Calculated properties

| Compound | Symmetry | Case | measured | Theory | Result |
|---|---|---|---|---|---|
| bismuth niobate (BiNbO4) | Pnna | - | a = 5.683, b = 11.717, c = 4.985 Å (diffraction, on the paper's own axes) | DFT (PBEsol) | a 5.694 Å; length of lattice vector b 11.66 Å; cell parameter along the c axis 4.992 Å |
| PtPdNi2Ge4 | Pm | - | - | BLYP | density of states within about 0.4 eV of the Fermi energy 0.381 states/eV per atom |
| ordered TaSi0.5Ge0.5 | Imm2 | neutral Ge vacancy (V_Ge), simulation box of 32 atoms | - | vdW-DF-C09 | density of states within about 0.4 eV of the Fermi energy 0.503 states/eV per atom |
| InGaPSb | R3m | (11-20) surface, 6.3 Å film | - | DFT (PBEsol) | E_vac − E_VBM 4.9 eV |
| In2AlSb3 | I-4m2 | - | - | DFT (PBEsol) | volume 33 Å³ per atom |
| orthorhombic magnesium silicon nitride | Pna2_1 | N-site O (O_N) (site 1 of 2), 12.5% O doping | - | DFT (PBE) | a 5.526 Å; length of lattice vector b 6.473 Å; cell parameter along the c axis 5.027 Å; average of the 2 shortest interatomic distances from the doping site 1.828 Å; volume change per atom 3.516 % |
| In2Ga2AlP5 | Cm | In-site Ti (Ti_In) (site 1 of 2), site fraction 1/6 | - | DFT (PBEsol) | cell spin magnetic moment 0.995 μB; max. atomic spin moment ms 0.650 μB |
| ordered AlAs0.5Sb0.5 | P-4m2 | - | - | BLYP+D3(BJ) | calculated max. energy gap near EF 0.940 eV; calculated highest occupied to lowest unoccupied eigenvalue gap 0.940 eV |